Simulation summary

When LiBiO₂ in No. 99 is calculated with PBE+D3(BJ), the total (electronic + ionic) dielectric constant is 21.
We ran WC on BaPbF₆ in No. 166 and found that its theoretical E_g (direct) is 2.959 eV.
We ran GGA-PBE on tetragonal LaC₂ in No. 139 (pressure: 8 GPa) and found that its D(E) averaged from about 0.2 eV below to about 0.2 eV above E_F is 0.320 states/eV per atom, its mean Fermi velocity ⟨v_F⟩ is 7.559 10⁵ m/s, its Drude plasma energy ħω_p averaged over directions is 5.936 eV, its free-carrier plasma energy in the ab plane is 5.495 eV, its ω_p ∥ c is 6.731 eV and its product of resistivity and electron mean free path, averaged over directions is 11.87 10⁻¹⁶ Ω m².
When willemite-II Si₃N₄ ((111)-plane biaxial strain: +1%) is calculated with GGA-PBE (remark: doubtful), the electron effective mass is 0.70 mₑ. As measured, Si3N4 (amorphous) has an electron mass of 0.5 m_e (film, approximate value).
We ran GGA-PBEsol on MnCoGeSi in No. 4 (ε_biax = +2% in the (001) plane, all other strains zero) and found that its average distance from each atom to its closest neighbor is 2.345 Å.
When Ba2FeTaO6 in P4/mmm is calculated with GGA-PBE (remark: not the ground state), the E_form is -2.6 eV/atom.
We ran rev-vdW-DF2 on Si₂CGe in No. 156 (pressure: 6 GPa) and found that its theoretical E_gap is 0.0 eV.
We ran optB88-vdW on TaSi in No. 194 (pressure: 1.5 GPa) and found that its D(E) averaged from about 0.2 eV below to about 0.2 eV above E_F is 0.848 states/eV per atom.
We ran rigid-ion Morse (force field) on Mg₂TiGeO₆ in No. 146 and found that its c44 is 59.89 GPa, its Poisson's ratio (Voigt–Reuss–Hill average) is 0.292, its longitudinal sound speed in the polycrystalline material is 8.191 km s⁻¹, its transverse wave speed c_T in a polycrystalline solid is 4.437 km s⁻¹ and its θ_D^el is 678.8 K.
When TaPBr in No. 187 is calculated with DFT-LDA, the E_form is -0.5 eV/atom.
When a sheet of BiSb3S3Te3 (+3% biaxial strain in its plane) is calculated with GGA-PBE (remark: doubtful), the ionization potential (IP) is 5.1 eV.
When Ba2YNbO6 in Fm-3m (-2% biaxial strain in the (111) plane) is calculated with LAK, the volume per atom is 15 A^3/atom. As measured, unstrained Ba2YNbO6 (Fm-3m) has a volume of 14.99 Å³/atom (diffraction).